First-principles data

Experiment gives bulk Sb2SeTe2 (R-3m) a band gap of 0.34 eV (296 K, optical transmission). With r2SCAN+D3(BJ), we obtain for a two-dimensional crystal of Sb$_{2}$SeTe$_{2}$ (R3m) (1L) a calculated bandgap of 0.95 eV. Calculations on K$_{4}$Na$_{4}$Si$_{3}$GeAs$_{8}$ (C2) with DFT (PBE) (remark: doubtful) yield a directional harmonic mean hole mass ⟨1/m$_{h}$*⟩⁻¹ of 1.154 m₀. With RPBE, we obtain for ScYO$_{3}$(1 0 0) surface (C2/m) (17.5 Å slab) (remark: doubtful: it includes the strain energy of another functional's geometry) a surface energy σ of 0.71 J/m2. Calculations on the (110) surface of TaW (Pm-3m) (11.5 Å film) with DFT (PBE) yield a density of states within about 0.2 eV of the Fermi energy of 0.798 states/eV per atom. With DFT-LDA, we obtain for the neutral zirconium vacancy in tetragonal zirconium(IV) oxide (24-atom supercell, O-rich conditions) an E$_{f}$ of 5.89 eV. As measured, SnS2 (P-3m1) has a band gap of 2.34 eV (indirect absorption edge at 5-300 K). With HSE06@PBE, we obtain for SnS$_{2}$ (stannic sulfide) (I$\bar{4}$2d) a calculated bandgap of 2.85 eV. With DFT-LDA, we obtain for the (10-10) surface of NbSiC2 (P63mc) (5.5 Å film) an average nearest-neighbour interatomic distance of 1.899 angstrom, an extent of the slab's atomic coordinates along the surface normal of 3.952 angstrom and a minimum interatomic distance of 1.819 angstrom. With DFT (PBE), we obtain for a sheet of V2MoO8 a formation energy from the elements of -2.14 eV per atom. With DFT (PBEsol), we obtain for cadmium substituting for lithium in LiMnF$_{3}$ (R$\bar{3}$) (substituted fraction x = 1/8) a net μ$_{spin}$ per cell of 0.926 Bohr magnetons and a maximum local spin moment of 4.533 Bohr magnetons. Calculations on Al$_{4}$GeO$_{8}$(0 0 1) surface (C2/m) (15.1 Å slab) with vdW-DF-cx yield a calculated E$_{g}$^dir of 1.937 eV. With r2SCAN meta-GGA, we obtain for the neutral oxygen vacancy (next to 1 Ge, 1 Si and 1 Sn) in SnGe$_{2}$SiO$_{8}$ (Cmmm) (supercell size: 24 atoms, reference: pure elements) an E$_{f}$ of 4.90 eV. With DFT (PBE), we obtain for Pb substituting for Sb (site 3 of 3) in BiSb3Se2Te4 (Cm) (1 in 9) (remark: doubtful) a net μ$_{spin}$ per cell of 0.254 Bohr magnetons and a maximum local spin moment of 0.014 Bohr magnetons. Calculations on In$_{4}$AlP$_{2}$As$_{3}$(1 0 0) surface (C2) (4.7 Å slab) with DFT (PBEsol) yield an E$_{vac}$ − E$_{F}$ of 4.30 eV. With DFT (PBEsol), we obtain for Mn$_{3}$Ge (Pm$\bar{3}$m) a lattice parameter a of 3.592 angstrom, a theoretical density of 8.506 g/cc, an average nearest-neighbour interatomic distance of 2.540 angstrom and a minimum interatomic distance of 2.540 angstrom. Calculations on the (1 0 0) face of ZnSnO$_{3}$ (zinc tin trioxide) (C2/m) (6.3 Å slab) with RPBE yield an IP of 6.06 eV. Calculations on the (001) surface of NiAl (P213) (6.9 Å film) with PW91 yield a surface energy σ of 1.72 J/m2.